{"formula": "MoRu", "sg": "Pm-3m", "xc": "vdW-DF-cx", "formation energy [eV/atom]": 0.35}
{"formula": "rhombohedral CuSiAsSe", "sg": "R3m, rhombohedral", "xc": "DFT (r2SCAN)", "formation energy [eV/atom]": -0.23}
{"formula": "Zr3Rh2In3", "sg": "P-62m", "xc": "rVV10", "density of states within about 0.2 eV of the Fermi level [states/eV per atom]": 0.472}
{"formula": "Al2B", "sg": "P-3m1", "xc": "DFT (PBEsol)", "formation energy [eV/atom]": -0.01}
{"formula": "tetragonal CoAu3", "sg": "P4/mmm, tetragonal", "xc": "DFT (PBEsol)", "remark": "not the ground state", "net magnetic moment [μB/atom]": 0.45}
{"formula": "monoclinic NaTlSeS2", "sg": "Cc, monoclinic", "xc": "DFT (r2SCAN)", "calculated band gap [eV]": 1.15}
{"formula": "β-indium monoselenide", "xc": "r²SCAN+D3(BJ)-ATM", "volume [Å³/atom]": 29.9}
{"formula": "monoclinic ordered Ga0.5Al0.5BP2", "sg": "Pm, monoclinic", "xc": "DFT (PBEsol)", "volume [Å³/atom]": 15.7}
{"formula": "rhombohedral ordered Mg0.4Cd0.4Zn0.2Te", "sg": "R3m, rhombohedral", "xc": "PET-OMat-S (machine-learned potential)", "remark": "without LO-TO splitting", "highest zone-center phonon frequency [cm-1]": 267}
{"formula": "LaBN2", "sg": "R-3m", "case": "-0.75% biaxial strain in the (10-10) plane", "xc": "hybrid DFT (HSE06)", "calculated smallest direct gap [eV]": 4.250}
{"formula": "tetragonal K2CsNbO4", "sg": "I-4, tetragonal", "xc": "MACE-MPA-0 (machine-learned potential)", "shear modulus (Hill average) [GPa]": 8.02, "Young's modulus (Hill average) [GPa]": 22.03, "elastic constant C11 [GPa]": 39.91, "elastic constant C12 [GPa]": 20.18, "elastic constant C13 [GPa]": 24.66, "elastic constant C33 [GPa]": 42.40}
{"formula": "rhombohedral silver nitrate (AgNO3)", "sg": "R3c, rhombohedral", "xc": "DFT (PBEsol)", "volume [Å³/atom]": 12.8, "experiment": "AgNO3 (Pbca): volume 12.97 Å³/atom (diffraction)"}